Calculated properties

[LAK] cadmoindite (cadmium indium sulfide): ΔHf = -0.9 eV atom⁻¹
[BLYP] orthorhombic Cs2CuCl4 (cesium tetrachlorocuprate) (Pnma) (remark: in its own antiferromagnetic order): net magnetic moment μ = 0.0 μB per atom; vs measured: Cs2CuCl4 (I4/mmm): saturation moment per atom 0.1457 μB (along c, 2 K, magnetometry)
[HSE06+D3] tetragonal BaTiO3 (P4mm): computed Eg = 3.4 eV; vs measured: band gap 3.2 eV
[r2SCAN with independent particles and HSE06's gap, where absorption reaches 1 per μm] chalcopyrite CuAlS2 (I-42d), on the r2SCAN structure: computed Eg^opt = 3.35 eV; vs measured: band gap 3.6 eV (direct)
[rVV10] Ca3Fe2Si3O12 (Ia-3d): a-axis lattice constant = 12.184 Å; vs measured: a = 12.048 Å (andradite, synthetic end member)
[AM05] cubic GaHfNi2 (Fm-3m): cell volume per atom = 13 Å3/atom; vs measured: volume 13.81 Å³/atom (diffraction)
[PBE0] stannite CZTSe: ΔHf = -0.5 eV atom⁻¹; vs measured: Cu2ZnSnSe4 (I-4): formation enthalpy -392 kJ/mol (calorimetry of direct synthesis from the elements)
[PBE0] hexagonal In2BP3O12 (P63/m): a-axis lattice constant = 8.253 Å, lattice parameter c = 7.816 Å; vs measured: a = 8.17, c = 7.737 Å (293 K, diffraction)
[r2SCAN+D4, Reuss's bound, as under hydrostatic pressure] 2H-tin disulfide (P-3m1): compression modulus = 23 GPa; vs measured: bulk modulus 29 GPa (berndtite, single crystal, linear P-V fit to 5 GPa, static compression)
[LAK] orthorhombic K2CrO4 (potassium chromate) (Pnma): cell volume per atom = 16 Å3/atom; vs measured: volume 16.84 Å³/atom (diffraction)
[r2SCAN] rutile manganese(II) fluoride (P42/mnm): cell volume per atom = 13 Å3/atom; vs measured: volume 13.10 Å³/atom (diffraction)
[HSE06+D3] MgBr2 (P-3m1): cell volume per atom = 26 Å3/atom
[PBE+D3] orthorhombic Ba2YCu3O7 (yttrium barium copper oxide) (Pmmm): longitudinal wave velocity vl = 5.58 km/s, shear wave velocity = 3.03 km/s, T_Debye = 422 K; vs measured: longitudinal speed of sound 4.2 km/s (ceramic, 300 K), transverse speed of sound 2.6 km/s (ceramic, 300 K), Debye temperature 410 K (calorimetric, C/T vs T^2 fit, T^2 = 25-81 K^2, Schottky part omitted, low-temperature specific heat)
[HSE06, corrected for spin-orbit coupling] CaTa4O11 (P6322): ΔHf = -3.1 eV atom⁻¹
[B3LYP] PbCrO4 (P21/c): cell volume per atom = 16 Å3/atom; vs measured: volume 14.62 Å³/atom (diffraction)
[PBEsol] cubic Pt3Co (Pm-3m): net magnetic moment μ = 0.7 μB per atom; vs measured: saturation moment per atom 0.61 μB
[HSE06] rock-salt CsF (Fm-3m): computed Eg = 7.2 eV; vs measured: band gap 9.9 eV
[optB86b-vdW] cubic NaBrO3 (sodium bromate) (P213): cell volume per atom = 15 Å3/atom; vs measured: volume 15.09 Å³/atom (diffraction)
[vdW-DF3-opt2] KI (Fm-3m): cell volume per atom = 43 Å3/atom; vs measured: volume 44.09 Å³/atom (diffraction)
[revPBE+D3] scheelite strontium tungstate: ΔHf = -2.6 eV atom⁻¹; vs measured: formation enthalpy -393 kcal/mol (298 K)
[optB88-vdW] tetragonal Cr5B3 (I4/mcm): net magnetic moment μ = 0.0 μB per atom
[revTPSS] orthorhombic CdYCsSe3 (Cmcm): computed Eg (direct) = 2.34 eV; vs measured: optical gap 2.54 eV (for light along the 11.1 Å axis, at an unstated temperature, by optical absorption, on a single crystal)
[revPBE+D3] alunite (KAl3S2O14H6): cell volume per atom = 9 Å3/atom; vs measured: volume 9.42 Å³/atom (diffraction)
[r2SCAN+D3] Pd2Ga (Pnma): cell volume per atom = 14 Å3/atom; vs measured: volume 14.54 Å³/atom (diffraction)
[vdW-DF-cx] cubic Ga4Mn (Im-3m): a-axis lattice constant = 5.539 Å; vs measured: a = 5.596 Å (cubic PtHg4 type, 300 K, powder X-ray diffraction)
[revPBE] Ir3Ge7-type molybdenum antimonide: ΔHf = 0.0 eV atom⁻¹
[revPBE] β-yttrium fluoride: cell volume per atom = 14 Å3/atom; vs measured: volume 11.95 Å³/atom (diffraction)
[LDA] cubic ZnCr2O4 (zinc chromite) (Fd-3m) (remark: in its own antiferromagnetic order): net magnetic moment μ = 0.0 μB per atom
[r2SCAN0] orthorhombic chromium monoboride: ΔHf = -0.1 eV atom⁻¹; vs measured: formation enthalpy -75.31 kJ/mol (298 K)
[r2SCAN] B11 ZrAg (P4/nmm): cell volume per atom = 20 Å3/atom; vs measured: volume 19.85 Å³/atom (diffraction)
[r2SCANh] LiYF4 (I41/a): computed Eg (direct) = 10.04 eV; vs measured: band gap 10.48 eV
[r2SCAN0] cubic silver phosphate, with r2SCAN cell and atomic positions: computed Eg (direct) = 2.94 eV